Task: estimate the LDA result for In2SnSTe2 in P3m1.
Answer: atomic volume 27 A^3/atom

Q: What does r2SCAN give for Eu2AgMg in Amm2 (remark: doubtful: it relaxed to a cell whose proportions differ from the given one's by over 8%)?
A: The electronic DOS in a window of about ±0.2 eV centered on the Fermi energy is 1.000 states/eV per atom, the mean Fermi velocity ⟨vF⟩ is 2.690 10⁵ m/s, the spin polarization near the Fermi level is 49.50 %, the modulus of rigidity (Hill average) is 7.59 GPa, the aggregate Young's modulus Y (VRH) is 20.59 GPa and the maximum site-projected spin moment is 7.150 μ_B.

Q: What does PBEsol give for tetragonal Rb2MgI4 in I4/mmm, #139?
A: The electron effective mass m* is 0.70 m₀.

Q: What does HSE06 give for In2BNAs2 in P3m1?
A: The atomic volume is 19 A^3/atom.

Q: What does r2SCAN give for orthorhombic Ru3RhAu4 in C222, #21?
A: The longitudinal wave speed cL in a polycrystal is 4.491 km s⁻¹, the transverse sound velocity vt of the polycrystalline aggregate is 2.105 km s⁻¹ and the θD from elastic constants is 283.8 K.

Q: What does BEEF-vdW give for YCuZn in Cmcm (on the lattice of YPdZn)?
A: The electronic DOS in a window of about ±0.2 eV centered on the Fermi energy is 0.693 states/eV per atom.

Q: What does HSE06 give for rhombohedral KRhS2 in R-3m, #166?
A: The theoretical bandgap is 0.8 eV.

Task: estimate the r2SCAN result for hexagonal CsY2TlS4 in P-6m2, #187 (at the lattice parameters of CsY2TlSe4).
Answer: theoretical bandgap 2.3 eV

Task: estimate the r2SCAN result for triclinic Ba4Ra2As3I3 in P-1, #2 (remark: doubtful).
Answer: electron effective mass m* 0.46 m₀

Task: estimate the PBEsol result for trigonal Sc2InAl3N6 in P3m1, #156 (remark: doubtful).
Answer: lattice thermal conductivity κL along c at room temperature 8.043 W/(m K)

Q: What does r²SCAN+SOC give for rhombohedral ordered PbSe0.2Te0.8 in R-3m, #166?
A: The formation energy per atom is -0.4 eV per atom.

Q: What does r2SCAN give for fcc Ag (uniaxial [110] strain of +2%)?
A: The atomic volume is 17 A^3/atom.
As measured, unstrained Ag (Fm-3m) has a volume of 17.05 Å³/atom (293 K, diffraction).

Task: estimate the PBEsol result for Mg3Zn3S4Se2 in P3m1.
Answer: θD from elastic constants 300.2 K

Q: What does PBEsol give for tetragonal BaMoO4 in I4_1/amd, #141?
A: The theoretical bandgap is 3.9 eV.
In the lab, BaMoO4 (scheelite, I41/a) shows an optical gap of 4.5 eV (powder, ball-milled 5 h at 500 rpm, crystallite size 24 nm, UV-Vis absorption).

Q: What does PET-OMat-S (machine-learned potential) give for trigonal Cd6S5Se in P31m, #157?
A: The elastic stiffness c44 is 14.94 GPa, the Hill-averaged Poisson ratio is 0.352, the longitudinal wave speed cL in a polycrystal is 3.950 km s⁻¹, the transverse sound velocity vt of the polycrystalline aggregate is 1.886 km s⁻¹ and the θD from elastic constants is 211.1 K.

Q: What does BEEF-vdW give for HfNbMn2 in P4/mmm?
A: The frequency of the lowest Γ-point optical mode (negative values denote imaginary frequencies) is 99.57 cm⁻¹.

Q: What does r2SCAN give for Sc2AgGa3 in Pmm2?
A: The cell length a is 3.236 angstrom, the lattice parameter b is 4.391 angstrom, the unit-cell parameter c is 7.600 angstrom, the density is 6.257 g/cm3, the average nearest-neighbor distance is 2.666 angstrom and the avg. distance from Ag to its 3 NNs is 2.535 angstrom.

Q: What does HSE06 give for tetragonal CaRh2Zn2B in P4/mmm, #123?
A: The electronic DOS in a window of about ±0.2 eV centered on the Fermi energy is 0.270 states/eV per atom, the modulus of rigidity (Hill average) is 69.68 GPa, the aggregate Young's modulus Y (VRH) is 174.9 GPa, the elastic stiffness c11 is 299.6 GPa, the elastic stiffness c12 is 71.65 GPa and the elastic stiffness c13 is 47.20 GPa.

Q: What does r²SCAN+D3(BJ) give for YBiSbInO6 in R3 (at 2 GPa) (remark: without LO-TO splitting)?
A: The highest-frequency Γ mode without LO–TO splitting is 665 cm⁻¹.

Q: What does PBEsol give for TaNb3As2P2 in Cm?
A: The frequency of the lowest Γ-point optical mode (negative values denote imaginary frequencies) is 133.3 cm⁻¹.

Task: estimate the r²SCAN+D4 result for triclinic CuC2NH2I in P-1, #2.
Answer: theoretical bandgap 1.0 eV

Q: What does mTASK give for MoCuNi2 in Pmm2?
A: The electronic DOS in a window of about ±0.2 eV centered on the Fermi energy is 0.914 states/eV per atom and the mean Fermi velocity ⟨vF⟩ is 3.093 10⁵ m/s.

Q: What does HISS+SOC give for monoclinic MgBi2O6 in C2/m, #12?
A: The theoretical bandgap is 2.6 eV.
Measurements on MgBi2O6 (phase not stated) find a band gap of 1.8 eV (approximate, n-type conductor).

Q: What does PET-OMat-S+D3(BJ) (machine-learned potential) give for rhombohedral K2HfI6 in R-3, #148?
A: The frequency of the lowest Γ-point optical mode (negative values denote imaginary frequencies) is 11.96 cm⁻¹.